Simulation summary

We ran rev-vdW-DF2 on TlNbOBr4 (space group C2) and found that its cell length a is 13.11 Å, its b is 3.963 Å, its cell length c is 7.694 Å, its crystallographic density Dx is 5.519 g/cm3, its mean nearest-neighbour distance is 2.454 Å and its mean shortest distance from Nb to any other atom is 1.792 Å. Experiment gives it a = 13.049, b = 4.027, c = 7.706 Å (crystal structure determination, on the paper's own axes).

We ran PET-OMat-S (machine-learned potential) on a neutral Be antisite on the W site in C14 WBe2 (space group P6_3/mmc) (36-atom cell, W-rich) and found that its ΔEf is 2.89 eV.

When TlGeSbBr6(11-20) surface (space group P312) (14.3 Å film) is calculated with PBEsol, the E_surf is 0.13 J/m2.

When Nb-site Mn (site 1 of 2) in Ni5Nb3Sb5 (space group P1) (1 in 6) is calculated with PBEsol, the net spin magnetic moment per cell is 2.076 μ_B and the maximum local spin moment is 3.039 μ_B.

We ran r2SCAN on β-MoMgO4 and found that its cell length a is 10.29 Å, its b is 9.277 Å, its cell length c is 7.041 Å and its lattice parameter β (conventional cell) is 107.1 deg.

When AuPS2 (space group Pm) is calculated with MS-PBEl, the computed E_gap is 0.99 eV.

We ran r2SCAN on Sn-site Ga in SnWO4 (space group P2_13) (1 in 4) and found that its cell length a is 7.313 Å, its average distance from the dopant site to its 3 nearest neighbors is 1.927 Å and its relative change in volume per atom is -1.433 %.

We ran optPBE-vdW on WLuN3 (space group C2/c) and found that its hole effective mass (harmonic mean over directions) is 0.904 m₀.